With rVV10, we obtain for rhombohedral Bi₂Te₃ (-3% [11-20] uniaxial strain) a V/N of 35.8 Å³ per atom. Measurements on unstrained Bi2Te3 (R-3m) find a volume of 33.95 Å³/atom (diffraction).
Calculations on Hg₄Zn₃Se₂Te₅ in R3m, #160 with r2SCAN+SOC yield a V/N of 30.6 Å³ per atom.
With DFT-HSE06, we obtain for Cu₂Ga₂STe₃ in C2, #5 ((001) biaxial strain, ε = +2%) a V/N of 25.8 Å³ per atom.
With vdW-DF3-opt1, we obtain for Zn₂Hg₂SSeTe₂ in Fmm2, #42 a V/N of 27.6 Å³ per atom.
With DFT-r2SCAN, we obtain for InBPSb in R3m, #160 (-1.5% [0001] uniaxial strain) a V/N of 21.7 Å³ per atom.
Calculations on NbCrN in P4/nmm (+2% uniaxial strain along [001]) with MACE-MPA-0 (machine-learned potential) yield a V/N of 11.5 Å³ per atom. Experiment gives unstrained NbCrN (P4/nmm) a volume of 11.36 Å³/atom (diffraction).
Calculations on Hf2SnSe6 in P-3m1 with HSE06+D3(BJ) yield a V/N of 24.0 Å³ per atom.
With r2SCAN0, we obtain for In3AlAs3Sb in Pmm2 a V/N of 28.0 Å³ per atom.
Calculations on MgZrPdGa in F-43m, #216 with DFT-PBEsol yield a V/N of 17.3 Å³ per atom.
With SCAN+rVV10, we obtain for AuCuGa2Se4 in I-4 a V/N of 22.7 Å³ per atom.
With PET-OMat-S (machine-learned potential), we obtain for LuAu₂GaS₄ in I-4, #82 a V/N of 23.6 Å³ per atom.
Calculations on BaSrTa₂N₂Se₄ in I4mm, #107 with DFT-PBEsol yield a V/N of 21.6 Å³ per atom.
Calculations on NaICl₂ in C2/c, #15 ((001) biaxial strain, ε = -1%) with WC yield a V/N of 29.8 Å³ per atom.
With OFR2, we obtain for SnPbS₄ in P2₁/c, #14 a V/N of 26.0 Å³ per atom.
Calculations on L12 TiAl₃ ((001) biaxial strain, ε = -0.5%) with mBEEF yield a V/N of 15.2 Å³ per atom.
With rev-vdW-DF2, we obtain for KLiSe in P4/nmm, #129 a V/N of 24.2 Å³ per atom. In the lab, it shows a volume of 24.62 Å³/atom (diffraction).
Calculations on Cs₄Cu₃Ag in Pmm2, #25 with BEEF-vdW yield a V/N of 44.8 Å³ per atom.
With DFT-PBEsol, we obtain for TaIrSi₂ in Pmc2₁, #26 a V/N of 14.4 Å³ per atom.
With PET-OMAD-S (machine-learned potential), we obtain for BePb₄S₅ in Immm, #71 a V/N of 22.8 Å³ per atom.
Calculations on Ag₂ZnSiO₄ in Pc, #7 (-0.5% [001] uniaxial strain) with DFT-r2SCAN yield a V/N of 13.0 Å³ per atom. As measured, unstrained Ag2ZnSiO4 (Pc) has a volume of 12.98 Å³/atom (diffraction).
Calculations on LiO in P-6m2, #187 with DFT-PBEsol yield a V/N of 8.2 Å³ per atom. When LiO (P63/mmc) is measured, the volume is 8.47 Å³/atom (diffraction).
With DFT-HSE06, we obtain for Cu₄Si in I4/m, #87 a V/N of 12.0 Å³ per atom.
With HISS, we obtain for Y₃Au₃Ag₃Al₂Ga in Imm2, #44 a V/N of 19.6 Å³ per atom.
Calculations on LaHTeS in Pm, #6 with DFT-PBEsol yield a V/N of 25.1 Å³ per atom.